Calculated properties

According to PET-OMAD-S (machine-learned potential), LiAsF6 in No. 148 has a volume of 12.3 Å3/atom. According to PBE, Ag has a volume of 17.8 Å3/atom. In the lab, Ag (Fm-3m) shows a volume of 17.05 Å³/atom (293 K, diffraction). At the PBE level, BN in F-43m shows a volume of 6.0 Å3/atom. In experiments on it, the volume is 5.91 Å³/atom (diffraction). At the PBEsol level, D022 Al3Hf shows a volume of 16.9 Å3/atom. According to MACE-MPA-0+D3(BJ) (machine-learned potential), ZnMgTe2 in No. 115 has a volume of 30.9 Å3/atom. According to PBEsol, B2 RuZr in No. 221 (under biaxial strain of -1.5% in the (001) plane) has a volume of 16.6 Å3/atom. In the lab, unstrained RuZr (Pm-3m) shows a volume of 17.16 Å³/atom (diffraction). According to PET-OMAD-S (machine-learned potential), AlAgPtRu in No. 216 has a volume of 14.6 Å3/atom. At the PET-OMAD-S (machine-learned potential) level, NbV2HfN4 in No. 187 shows a volume of 9.6 Å3/atom. According to PBE, O3-CoNaO2 in No. 166 has a volume of 9.7 Å3/atom. According to PBEsol, Mg2Si in Fm-3m has a volume of 21.1 Å3/atom. Experiment gives Mg2Si (Fm-3m) a volume of 21.22 Å³/atom (diffraction). At the MACE-MPA-0+D3(BJ) (machine-learned potential) level, B3N2P in No. 119 (under biaxial strain of -1% in the (100) plane) shows a volume of 7.4 Å3/atom. According to PBEsol, Ga4PAsSb2 in No. 121 has a volume of 24.8 Å3/atom. At the PBEsol level, Rh3AlBe2 in No. 164 shows a volume of 11.4 Å3/atom. At the GFN1-xTB (tight binding) level, alpha-Sn (uniaxial [111] strain of -1%) shows a volume of 34.3 Å3/atom. In experiments on unstrained Sn (Fd-3m), the volume is 34.19 Å³/atom (diffraction). At the r2SCAN level, MoBeO4 in No. 216 shows a volume of 19.7 Å3/atom. According to PBEsol, CdCS3 in R-3c has a volume of 19.6 Å3/atom. According to PBE+D3(BJ), In3La in No. 221 (uniaxial [110] strain of +4.5%) has a volume of 27.0 Å3/atom. At the PBE level, K2ClF in No. 123 shows a volume of 27.3 Å3/atom. At the PBEsol level, Al5PtTa2 in No. 123 shows a volume of 15.7 Å3/atom. At the PBEsol level, VCl2 in No. 225 shows a volume of 18.9 Å3/atom. According to PBEsol, TiSi2C3 in No. 119 (under biaxial strain of +0.5% in the (001) plane) has a volume of 11.2 Å3/atom. At the PBEsol level, Nb3VN4 in P-6m2 shows a volume of 9.9 Å3/atom. According to Stillinger-Weber (force field), hexagonal CdTe has a volume of 34.4 Å3/atom. As measured, CdTe (F-43m) has a volume of 34.01 Å³/atom (diffraction). According to r²SCAN+rVV10, TiO in No. 187 has a volume of 9.6 Å3/atom. In experiments on TiO (Fm-3m), the volume is 9.89 Å³/atom (diffraction). At the rev-vdW-DF2 level, rock-salt SrS shows a volume of 27.2 Å3/atom. Experimentally, it has a volume of 27.26 Å³/atom (diffraction). At the LDA level, rock-salt ZnO shows a volume of 9.3 Å3/atom. When ZnO (P63mc) is measured, the volume is 11.90 Å³/atom (293 K, diffraction). At the Stillinger-Weber (force field) level, ZnTe shows a volume of 28.4 Å3/atom. When ZnTe (F-43m) is measured, the volume is 28.08 Å³/atom (diffraction). At the PET-MAD-S 1.6 (machine-learned potential) level, K2Te in No. 225 (under biaxial strain of +2% in the (001) plane) shows a volume of 46.3 Å3/atom. When unstrained K2Te (Fm-3m) is measured, the volume is 45.15 Å³/atom (diffraction). At the LDA level, AlPO4 in No. 82 (at 8 GPa) (remark: doubtful: it relaxed to a cell whose proportions differ from the given one's by over 8%) shows a volume of 10.4 Å3/atom. In the lab, AlPO4 (P3221) at ambient pressure shows a volume of 12.88 Å³/atom (298 K, diffraction). According to LDA, NaCl-type SrO has a volume of 16.2 Å3/atom. As measured, SrO (Fm-3m) has a volume of 14.99 Å³/atom (diffraction). At the SevenNet-0 (machine-learned potential) level, TiNbMoRu in F-43m shows a volume of 15.9 Å3/atom. According to PBEsol, rock-salt ScN in No. 225 (at 2 GPa) has a volume of 11.0 Å3/atom. As measured, ScN (Fm-3m) at ambient pressure has a volume of 10.94 Å³/atom (diffraction).